First-principles data

YAl2 in Fd-3m | DFT (PBEsol) | ΔEf: -0.56 eV per atom [measured: formation enthalpy -160 kJ/mol (give or take 0.026, at 298 K, by high-temperature Calvet calorimetry)]
Fe5Co6Pt2Ni in P4mm | optB88-vdW (remark: doubtful: it includes the strain energy of another functional's geometry) | ΔEf: -0.03 eV per atom
YPbPS in P4/mmm | r2SCAN meta-GGA | ΔEf: -1.24 eV per atom
VNbSe4, freestanding sheet | DFT (PBEsol) (remark: doubtful: it includes the strain energy of another functional's geometry) | ΔEf: -0.76 eV per atom
Pd2AgBi in Fm-3m | PET-OMAD-S (machine-learned potential) | ΔEf: -0.19 eV per atom
Cd3ZnO4 in P1 | MACE-MPA-0 (machine-learned potential) (remark: doubtful: the cells may differ in a second way, such as a distortion that only some of them made, so their differences needn't come from the stated change) | ΔEf: -1.20 eV per atom
TiRuO3 in R3c | rSCAN (remark: doubtful: it includes the strain energy of another functional's geometry) | ΔEf: -2.26 eV per atom
CoAl2 in I4/mmm | DFT (PBEsol) | ΔEf: -0.33 eV per atom